First-principles data

GGA-PBE run on hexagonal Sr2KAsI2 (space group P-6m2, hexagonal) (remark: doubtful: it includes the strain energy of another functional's geometry) finished: formation energy from the elements = -1.4 eV per atom
GGA-PBE run on M'-YTaO4 (space group P2/c), started as Pc (remark: doubtful: it includes the strain energy of another functional's geometry) finished: formation energy from the elements = -3.3 eV per atom; vs observed: formation enthalpy = -2067 kJ/mol (M' monoclinic, powder, 298 K, oxide melt solution calorimetry with literature oxide enthalpies)
GGA-PBE run on hexagonal Ag3I2Br (space group P-6m2, hexagonal) finished: formation energy from the elements = -0.3 eV per atom
rev-vdW-DF2 run on hexagonal Cd3SnBr8 (space group P-6m2, hexagonal) finished: formation energy from the elements = -0.9 eV per atom
GGA-PBE run on tetragonal Hf2PbBaO6 (space group P4/mmm, tetragonal) finished: formation energy from the elements = -3.0 eV per atom
GGA-PBEsol run on monoclinic RbCOF3 (space group P21/c, monoclinic) finished: formation energy from the elements = -2.1 eV per atom
MACE-MPA-0 (machine-learned potential) run on monoclinic Pt2Co4IrPd (space group P2/m, monoclinic) finished: formation energy from the elements = 0.0 eV per atom
GGA-PBE run on orthorhombic CuPt (space group Cmmm, orthorhombic) finished: formation energy from the elements = -0.1 eV per atom